Computed values

[r2SCAN meta-GGA] La2S2Te in P-3m1, trigonal: G_H = 24.51 GPa, modulus of elasticity (Hill average) = 64.33 GPa, elastic tensor component C11 = 88.57 GPa, elastic tensor component C12 = 50.73 GPa, elastic tensor component C13 = 40.19 GPa
[RPA@PBEsol] MnPtS2 (manganese platinum sulfide) in R-3m, rhombohedral, non-spin-polarized (remark: doubtful: it includes the strain energy of another functional's geometry): energy relative to the FM-initialized state = 453.9 meV per Mn atom
[r2SCAN-L] GeH4 in C2/c, monoclinic, under 2 GPa pressure: conduction-band effective mass = 0.50 m0
[SCAN+rVV10] Li2SnGeS4 in Cm, monoclinic, under biaxial strain of -0.5% in the (100) plane (remark: doubtful): directionally averaged hole effective mass (harmonic mean) = 0.643 m0
[DFT (PBEsol)] Rb2Sn3Te5 (rubidium tin telluride) in C2/m, monoclinic: formation enthalpy = -0.49 eV/atom
[optPBE-vdW] TiBi2AlO6 (titanium bismuth aluminum oxide) in R3, rhombohedral: volume = 12.1 Å³ per atom
[DFT (PBEsol)] MgHgSn2As4 (magnesium mercury tin arsenide) in I-4, tetragonal: formation enthalpy = -0.13 eV/atom
[vdW-DF] Na5H4F in R-3m, rhombohedral: volume = 14.2 Å³ per atom
[HISS+SOC] Zr4TaC4 (zirconium tantalum carbide) in I4/m, tetragonal: theoretical VBM–CBM gap = 0.00 eV
[DFT (PBEsol)] TiSiC2 in P-4m2, tetragonal (remark: without LO-TO splitting): maximum zone-center phonon frequency (no LO-TO splitting) = 760 cm⁻¹
[r2SCAN meta-GGA] PtAg3 intermetallic in P6_3/mmc, hexagonal, relaxed from Cmcm: N(E) within ~0.2 eV of E_F = 0.268 states/eV per atom, ΔE (vs. I4/mmm phase) = 130.0 meV atom⁻¹
[PET-OMat-S (machine-learned potential)] MoPd3 intermetallic in Pm-3m, cubic: formation enthalpy = 0.04 eV/atom
[DD-r2SCANH] MgGeN2 in Cm: theoretical VBM–CBM gap = 3.31 eV; vs expt.: MgGeN2 (Pna21): band gap 4.28 eV (film, optical transmittance)
[DFT (PBEsol)] Ti2CoPt2CuAl2 in P-4m2, tetragonal, +1.5% shear, axes [001] and [100] (remark: not the ground state): magnetization M = 0.23 Bohr magnetons per atom
[MS-B86bl] Ba3Sr3Pb2SbGe3 in C2, monoclinic, under biaxial strain of +2% in the (010) plane: N(E) within ~0.4 eV of E_F = 0.530 states/eV per atom
[EAM (force field)] Ag2CoAu9 intermetallic in C2/m, monoclinic (remark: without LO-TO splitting): maximum zone-center phonon frequency (no LO-TO splitting) = 155 cm⁻¹
[DFT (PBEsol)] HfTiCl6 (hafnium titanium chloride) in Fm-3m, cubic: bulk modulus B_0 = 45 GPa
[DFT (PBEsol)] CaAg2GeS4 in I-42m, tetragonal, uniaxial strain ∥ [001]: -1.5%: N(E) within ~0.2 eV of E_F = 0.016 states/eV per atom, strain energy per atom = 0.817 meV atom⁻¹, uniaxial stress (+ tensile, − compressive) = -0.768 GPa
[evGW@r2SCAN] SO2 in Aea2, at 2 GPa: theoretical VBM–CBM gap = 7.07 eV
[MACE-MPA-0+D3(BJ) (machine-learned potential)] Sr3Bi2S6 (strontium bismuth sulfide) in R-3m, rhombohedral (remark: without LO-TO splitting): maximum zone-center phonon frequency (no LO-TO splitting) = 285 cm⁻¹
[MACE-MPA-0 (machine-learned potential)] KLaHf2O6 (potassium lanthanum hafnium oxide) in P4/mmm, tetragonal: minimum optical phonon frequency ω_min at the Γ point (imaginary modes negative) = -68.72 cm⁻¹
[PET-OMat-S (machine-learned potential)] Pb2CdSn2S5 (lead cadmium tin sulfide) in R-3m, rhombohedral, under biaxial strain of +1% in the (0001) plane: volume = 25.2 Å³ per atom
[DFT (PBEsol)] Sc5HfLi4 in P4/mmm, on the lattice of Sc5HfCu4: elastic tensor component C33 = 94.23 GPa, elastic tensor component C44 = 47.36 GPa, Poisson's ratio (Voigt–Reuss–Hill average) = 0.321, longitudinal sound velocity v_l (polycrystalline) = 5.338 km/s, aggregate shear-wave velocity V_S = 2.744 km/s, Debye temperature (elastic) = 351.4 K
[r2SCAN+SOC] ZrSc5Ru8In2 intermetallic in P2/m, monoclinic (remark: doubtful: it includes the strain energy of another functional's geometry): formation enthalpy = -0.51 eV/atom